Computed values

SCAN predicts that CsIBr2 in #166 has a calculated lowest direct bandgap of 2.363 eV.
PBEsol gives YWN3 in #161 (external pressure of 2.5 GPa) a calculated band gap of 1.51 eV.
r²SCAN predicts that Ti2NiB2 in #65 has a density of 5.592 g cm⁻³, a ⟨d_NN⟩ of 2.083 Å, an a-axis lattice constant of 2.996 Å, a b-axis length of 10.70 Å, a c lattice constant of 3.263 Å and an average distance from the Ni site to its 2 nearest neighbors of 2.201 Å.
HLE16 gives Pb5S2Se2Te in #160 (uniaxial strain ε = +1% along [0001]) a calculated band gap of 1.42 eV.
PBEsol gives Cs2Na2OIBr in #107 a volume per atom of 31.9 Å3/atom.
r²SCAN gives WCdAl2 in #139 a calculated band gap of 0.00 eV.
PET-OMat-S (machine-learned potential) gives SrMg2PtZn in I4mm a volume per atom of 23.3 Å3/atom.
r²SCAN gives Sr3Ca3SiS8 in #166 a harmonic mean of the directional hole effective masses of 0.651 m0.
PBEsol predicts that TaMoIr2 in #47 has an enthalpy of formation of -0.45 eV atom⁻¹.
M06-SX gives PtPdAgGa in #99 (lattice parameters set to PtPdAgAl values) a near-Fermi-level density of states (DOS, window half-width ≈ 0.2 eV) of 0.186 states/eV per atom and a mean carrier speed at the Fermi energy of 13.18 10⁵ m/s.
HSE06 predicts that Mg3CdZn2Se6 in #156 has a calculated band gap of 2.23 eV.
In experiments on Nb3B2 (P4/mbm), the resistivity is 45 μΩ cm (300 K). PBEsol predicts that Nb3B2 in P4/mbm has a resistivity ρ at 300 K of 8.6 uOhm cm.
HSE06 predicts that SrZnTeO5 in C2/c has a lowest optical phonon frequency at Γ (imaginary shown as negative) of 61.48 1/cm.
SevenNet-0 (machine-learned potential) gives NbS in #187 (-2% isotropic strain within the (10-10) plane) (remark: without LO-TO splitting) a highest-frequency Γ mode without LO–TO splitting of 292 1/cm.
optB88-vdW gives CuGe2As3 in #8 a near-Fermi-level density of states (DOS, window half-width ≈ 0.4 eV) of 0.141 states/eV per atom.
SCAN predicts that MoPt2Au2 in P-3m1 (+2% uniaxial strain along [1-100]) has a near-Fermi-level density of states (DOS, window half-width ≈ 0.2 eV) of 0.789 states/eV per atom.
SCAN+rVV10 gives ordered Mg0.5Zn0.5Se in #166 (remark: doubtful) a harmonic mean of the directional hole effective masses of 0.565 m0.
r²SCAN gives Cd3HgTe4 in R3m (at 1 GPa) a volume per atom of 34.5 Å3/atom.
mBEEF predicts that Hf4CoAl in #97 has an enthalpy of formation of -0.20 eV atom⁻¹.
r2SCAN+SOC gives BaGaSi in #47 a volume per atom of 26.7 Å3/atom.
HSE06 gives ordered Ge0.5Si0.5O2 in #17 an enthalpy of formation of -2.30 eV atom⁻¹.
PBEsol gives Cd3MgSe2Te2 in P3m1 a volume per atom of 30.8 Å3/atom.
As measured, BaSnS2 (P21/c) has a volume of 28.57 Å³/atom (diffraction). PET-OMAD-S (machine-learned potential) gives BaSnS2 in #6 a volume per atom of 27.0 Å3/atom.
LDA gives IrRhCdPb in F-43m a near-Fermi-level density of states (DOS, window half-width ≈ 0.2 eV) of 0.674 states/eV per atom and a mean carrier speed at the Fermi energy of 3.628 10⁵ m/s.